Calculated properties

Within GGA-PBEsol, cubic ordered ZrGe₀.₂₅Sn₀.₇₅ (space group P4̄3m) is found to have a volume of 32.4 Å³/atom. Within GGA-PBEsol, orthorhombic ordered Ba₀.₅Sr₀.₅BrI (space group Imma) is found to have a volume of 35.1 Å³/atom. phase III KNO₃ was studied in GGA-PBEsol, where its volume equals 15.3 Å³/atom. Experiment gives it a volume of 15.53 Å³/atom (298 K, diffraction). Within MACE-MPA-0+D3(BJ) (machine-learned potential), rhombohedral Te₂Se (space group R3m) (ε_biax = -3% in the (0001) plane) is found to have a volume of 28.5 Å³/atom.